| Compound | Space group | System | Functional | Remark | Result | measured |
|---|---|---|---|---|---|---|
| Co4Pd5PtNi2 | P1 | P1 order with 40% unlike pairs | r²SCAN+rVV10 | - | net moment 1.0 μB/atom | - |
| CO2 | P42/mnm | at 0.5 GPa | HSE06+D3 | - | computed smallest direct gap 8.830 eV | - |
| bismuth triselenide (Bi2Se3) | P31c, no. 159 | (10-10) biaxial strain, ε = +1% | r²SCAN+rVV10 | - | computed band gap 1.0 eV | unstrained Bi2Se3 (trigonal layered, R-3m): band gap 0.2 eV (optical measurement) |
| MoZrN2 (molybdenum zirconium nitride) | P-6m2, no. 187 | - | PBEsol+SOC | doubtful | mean Fermi velocity 2.561 10⁵ m/s | - |
| Pb2SnZnS4 (lead tin zinc sulfide) | Pm, no. 6 | - | HSE | - | computed smallest direct gap 2.466 eV; hole mass (harmonic mean over directions) 0.639 m_e | - |
| Fe6Sc2N | P4/mmm | on the lattice of Fe6Ga2N | r²SCAN | - | density of states within about 0.2 eV of the Fermi level 0.512 states/eV per atom; spin polarisation near the Fermi level -56.32 %; largest spin moment on one atom 2.469 μB | - |
| Cd5S6SeZn2 | R3m, no. 160 | -2% uniaxial deformation along [0001] | PET-OMAD-S (machine-learned potential) | - | energy relative to the unstrained cell 2.209 meV/atom; uniaxial stress, positive in tension -1.487 GPa | - |
| Al-Pb compound Al4Pb | P-3m1, no. 164 | - | r²SCAN | - | computed band gap 0.0 eV | - |